SrAg2AuGa4 intermetallic (I4/mmm), +2.4% strain applied along the [001] axis by DFT-PBEsol => calculated energy gap 0.00 eV
ordered AgTa0.5Nb0.5O3 (R3) by evGW@r2SCAN => calculated direct gap Eg,dir 4.026 eV
TaW2 intermetallic (Fd-3m) by DFT-PBEsol => B0 273 GPa
iron ruthenium silicide (Fe3Ru4Si) (I4/mmm) by PET-OMat-S (machine-learned potential) => formation energy from the elements -0.09 eV/atom
cesium lithium cobalt iodide (Cs2LiCoI6) (P-3m1) by WC => volume 35.3 Å3/atom
Co2Ni9As (P4/mmm), -2.4% biaxial strain in the (001) plane by DFT-PBEsol => magnetic moment 0.64 μ_B/atom
TiSnSSe3 (Cm) by r2SCAN+rVV10 => electronic density of states near the Fermi level (within about 0.2 eV) 0.220 states/eV per atom
C4H5N3O2 (P1), P = 3 GPa by rVV10 (remark: doubtful: it relaxed to a cell whose proportions differ from the given one's by over 8%) => volume 8.2 Å3/atom [observed: C4H5N3O2 (P1) at ambient pressure: volume 9.69 Å³/atom (105 K, diffraction)]
beryllium mercury lead selenide (BeHgPbSe4) (Aem2) by TM (remark: doubtful: it includes the strain energy of another functional's geometry) => total-energy difference E − E(ordered I-4) 29.27 meV atom⁻¹
Ba3SiSe (Imma) by DFT-r2SCAN => conduction-band effective mass 0.43 m₀
ordered Ga0.375Al0.625P0.875As0.125 (R3m), -0.75% (0001) biaxial strain by DFT-r2SCAN => conduction-band effective mass 0.35 m₀
ZrGeO4 (C2/m) by SevenNet-0+D3(BJ) (machine-learned potential) (remark: without LO-TO splitting) => highest-frequency Γ mode without LO–TO splitting 892 1/cm [observed: ZrGeO4 (I41/a): highest zone-centre phonon 802 cm⁻¹ (powder, Raman spectroscopy)]